First-principles data

Crystal, Symmetry, System, expt., Method, Remark, Result
SnSi₆C₂Ge₅, P1, "As incorporated on the Ge sublattice (site 1 of 5), 1 out of 10", -, r2SCAN+SOC, doubtful: it includes the strain energy of another functional's geometry, substitution energy E_sub 0.31 eV
LaAc, P4/mmm, -, -, MACE-MPA-0 (machine-learned potential), -, G_H 16.77 GPa; Hill-averaged Young's modulus 40.54 GPa; ν_H 0.209; v_L (polycrystal) 2.482 km s⁻¹; polycrystalline transverse sound velocity 1.506 km s⁻¹; Debye temperature from elastic constants 143.6 K
RuAgF6, P-31c, -, -, r2SCAN0, -, calculated HOMO-LUMO energy gap ΔE_HL 2.722 eV; maximum spin magnetic moment on a single atom 2.333 μB
SrYSb, I4/mmm, "P substituting for Sb, 10% P", -, revTPSS, -, electronic density of states near the Fermi level (within about 0.4 eV) 1.024 states/eV per atom
Ni₄ZnO₈, R3̄m, "neutral vacant O site (3-fold site), 26-atom simulation cell", -, r²SCAN, "not the ground state; doubtful: the average over energy may be far from the value at the Fermi level itself, and can even change the other way", electronic density of states near the Fermi level (within about 0.4 eV) 0.242 states/eV per atom; spin polarization around the Fermi energy 66.04 %
Ge₄S₂SeTe (112̄0), R3m, t_film = 9.8 Å, -, HSEsol, doubtful: it includes the strain energy of another functional's geometry, specific surface energy 0.30 J/m²
CsCNSe (100), Pnma, t_film = 12.1 Å, -, GGA-PBEsol, -, calculated minimum direct band gap 3.903 eV
VPt4, C2/m, "W substituting for V, 1 in 6", -, PET-OMat-S (machine-learned potential), -, substitution energy E_sub 0.43 eV
Fe₂PtAl₃, P4/mmm, -, -, MN15-L, -, electronic density of states near the Fermi level (within about 0.4 eV) 0.671 states/eV per atom; spin polarization around the Fermi energy -57.37 %; maximum spin magnetic moment on a single atom 2.273 μB
Li₂TeCl₆, P3̄1m, "neutral vacant Cl site, 27-atom simulation cell", -, TPSS, -, total spin magnetic moment of the cell 1 μB; maximum spin magnetic moment on a single atom 0.359 μB
Ti₂Si₃, P6₃/mmc, "Zr incorporated on the Ti sublattice, 1 out of 16", -, r²SCAN, -, substitution energy E_sub -0.19 eV
MgCoSn, P4/nmm, -, -, HSE, -, calculated band gap 0.00 eV
Cs₂SrMgBi₂, P4̄m2, "neutral vacant Cs site, 24 atoms per supercell, pure elements as reference", -, MACE-MPA-0+D3(BJ) (machine-learned potential), -, formation enthalpy 1.62 eV
BaCoRhGe2, I-4m2, "(100) surface, 6.1 Å film", -, GGA-PBEsol, -, vacuum work function 3.42 eV
LaV₆Sn₆, P6/mmm, "Ge incorporated on the Sn sublattice (site 1 of 3), 1 out of 18", -, HSEsol, -, electronic density of states near the Fermi level (within about 0.4 eV) 0.373 states/eV per atom
Y8GaGe3Te4, R-3m, -, -, GGA-PBEsol, -, electronic density of states near the Fermi level (within about 0.4 eV) 0.435 states/eV per atom
Ca₂PtAl₃, P6₃/mmc, "neutral vacant Ca site, 36 atoms per supercell, pure elements as reference", -, MS-PBEl, doubtful: it includes the strain energy of another functional's geometry, formation enthalpy 1.82 eV
PdAu₃In₃Sn₃, P3m1, "neutral Pd-on-Sn antisite (6-fold site), 30 atoms per supercell, pure elements as reference", -, r²SCAN, -, formation enthalpy 0.31 eV
In₄SbSe₃, I4/mmm, -, -, r²SCAN, -, calculated band gap 0.00 eV
triclinic CaGe₂O₅, -, -, -, DSH, -, calculated width of the largest electronic gap close to E_F 6.290 eV; calculated HOMO-LUMO energy gap ΔE_HL 6.290 eV
Ta₃WS₆Se₂, Imm2, "Te incorporated on the Se sublattice, 1 out of 4", -, LDA, -, electronic density of states near the Fermi level (within about 0.4 eV) 0.523 states/eV per atom
Sn₂Ge₃Se₄Te, Cm, -, -, HSE, -, volume 26.3 Å³ per atom
Hf₂Cu₃Ga, Fmmm, -, -, GGA-PBEsol, -, ΔH_f -0.26 eV atom⁻¹
Sc₄Ag₂ZnGa, R3̄m, "Hf incorporated on the Sc sublattice (next to 4 Ag, 3 Ga and 1 Zn), 1 out of 16", -, HSE, -, electronic density of states near the Fermi level (within about 0.4 eV) 0.537 states/eV per atom
HfGe₂ (0001), P6₂22, t_film = 11.6 Å, -, HSEsol, -, vacuum work function 3.89 eV
Ba₅Ag₃, Fmmm, "neutral native Ba interstitial, Ba-rich case, periodic cell with 32 atoms", -, r²SCAN, -, formation enthalpy 1.50 eV
CuSn₂As₃, Cc, -, -, r²SCAN, -, lattice parameter a 7.213 angstrom; lattice constant b 12.50 angstrom; c-axis length 7.224 angstrom
FeB, Cmcm, -, "FeB (Pnma): volume 8.23 Å³/atom (300 K, diffraction)", PET-OMat-S (machine-learned potential), -, volume 8.0 Å³ per atom
Sn3S5Se, -, sheet, -, HISS, doubtful, electron affinity (EA) 4.96 eV
Sn3S2Se4, P-3m1, "Cl substituting for S, 1 in 8", -, r2SCAN+D3(BJ), -, "lattice parameter a 3.784 angstrom; c-axis length 18.50 angstrom; ⟨d_NN⟩ (dopant site, 3-fold coordination) 2.784 angstrom; ΔV_atom/V_atom 0.803 %"
HfNiGe, F4̄3m, "neutral native Ni interstitial, 24-atom simulation cell", -, r²SCAN, -, greatest distance moved by any host atom 0.074 angstrom
Pt2PdZn4, I4/mmm, "neutral Zn-on-Pt antisite, 28-atom cell, from the pure elements", -, PET-OMAD-S (machine-learned potential), -, formation enthalpy 1.44 eV